Calculated properties

compound & space group & theory & remark & result & experimental value \\
\hline
SrZrWO$_{6}$ & P$\bar{3}$1c & hybrid DFT (HSE06) & - & calculated smallest direct gap 5.14 eV; calculated fundamental gap including spin–orbit effects 5.00 eV; calculated min. direct gap (incl. SOC) 5.05 eV & - \\
Rb$_{3}$RuH$_{7}$ & Fmm2 & hybrid DFT (HSE06) & - & calculated smallest direct gap 4.01 eV; calculated fundamental gap including spin–orbit effects 3.95 eV & - \\
Sr$_{2}$MnIrO$_{6}$ & I4/m & hybrid DFT (HSE06) & - & calculated smallest direct gap 1.04 eV & - \\
C$_{11}$H$_{11}$CuNO$_{7}$ & P$\bar{1}$ & hybrid DFT (HSE06) & - & calculated smallest direct gap 3.38 eV & - \\
KVF$_{4}$ & Pna2$_{1}$ & hybrid DFT (HSE06) & - & calculated smallest direct gap 3.65 eV & - \\
LaScO$_{2}$Te & Cmcm & hybrid DFT (HSE06) & - & calculated smallest direct gap 2.34 eV; calculated fundamental gap including spin–orbit effects 2.04 eV; calculated min. direct gap (incl. SOC) 2.12 eV & - \\
RbPb$_{2}$P$_{5}$O$_{15}$ & Pc & hybrid DFT (HSE06) & - & calculated smallest direct gap 5.78 eV; calculated fundamental gap including spin–orbit effects 5.30 eV; calculated min. direct gap (incl. SOC) 5.30 eV & - \\
ZnScGaO4 & R3m & hybrid DFT (HSE06) & - & calculated smallest direct gap 4.21 eV; calculated fundamental gap including spin–orbit effects 4.19 eV & - \\
Mg2NiO3 & Immm & hybrid DFT (HSE06) & - & calculated smallest direct gap 5.33 eV & - \\
Na$_{4}$P$_{2}$Se$_{6}$ & Cmce & hybrid DFT (HSE06) & - & calculated smallest direct gap 3.00 eV; calculated fundamental gap including spin–orbit effects 2.89 eV & - \\
Tl$_{2}$VI$_{2}$Br$_{4}$ & Immm & hybrid DFT (HSE06) & - & calculated smallest direct gap 1.17 eV; calculated fundamental gap including spin–orbit effects 1.13 eV & - \\
Sr$_{2}$TiO$_{4}$ (strontium orthotitanate) & P2$_{1}$/c & hybrid DFT (HSE06) & - & calculated smallest direct gap 5.91 eV; calculated fundamental gap including spin–orbit effects 5.86 eV & Sr2TiO4 (I4/mmm): band gap 3.5 eV (powder, UV-Vis against BaSO4) \\
MgMnTe$_{2}$ & P$\bar{4}$m2 & hybrid DFT (HSE06) & - & calculated smallest direct gap 3.23 eV; calculated fundamental gap including spin–orbit effects 3.05 eV & - \\
CaTi$_{2}$SnO$_{6}$ & Amm2 & hybrid DFT (HSE06) & - & calculated smallest direct gap 2.87 eV; calculated fundamental gap including spin–orbit effects 2.87 eV; calculated min. direct gap (incl. SOC) 2.87 eV & - \\
Ba$_{4}$PoSe$_{3}$ & Pmmm & r2SCAN+rVV10 & - & calculated smallest direct gap 1.93 eV; calculated fundamental gap including spin–orbit effects 1.41 eV & - \\
Tl$_{3}$AgNp$_{2}$S$_{6}$ & C2/m & hybrid DFT (HSE06) & - & calculated smallest direct gap 1.82 eV & - \\
Ti2Ru3As2 & R3m & hybrid DFT (HSE06) & - & calculated smallest direct gap 0.89 eV; calculated fundamental gap including spin–orbit effects 0.84 eV & - \\
X1-holmium monosilicate & - & hybrid DFT (HSE06) & 4f levels left out & calculated smallest direct gap 6.70 eV & - \\
K$_{2}$GeSe$_{2}$S & C2/m & hybrid DFT (HSE06) & - & calculated smallest direct gap 2.83 eV; calculated fundamental gap including spin–orbit effects 2.73 eV & - \\
KTaTeO$_{6}$ & P$\bar{3}$1c & hybrid DFT (HSE06) & - & calculated smallest direct gap 4.23 eV; calculated fundamental gap including spin–orbit effects 4.13 eV; calculated min. direct gap (incl. SOC) 4.22 eV & - \\
C12H8Cl2CuN4 & P21/c & r2SCAN+rVV10 & - & calculated smallest direct gap 1.54 eV & - \\
Na$_{2}$NiSi$_{4}$O$_{10}$ & P$\bar{1}$ & hybrid DFT (HSE06) & - & calculated smallest direct gap 5.05 eV & - \\
CsZnBr3 & C2/m & hybrid DFT (HSE06) & - & calculated smallest direct gap 4.97 eV; calculated fundamental gap including spin–orbit effects 4.86 eV; calculated min. direct gap (incl. SOC) 4.86 eV & - \\
KCl (potassium chloride) & - & GW (G₀W₀@r2SCAN) & - & calculated smallest direct gap 8.60 eV; quasiparticle weight at the valence band maximum 0.82; renormalisation factor Z at the conduction-band minimum 0.88 & band gap 8.5 eV (NaCl type) \\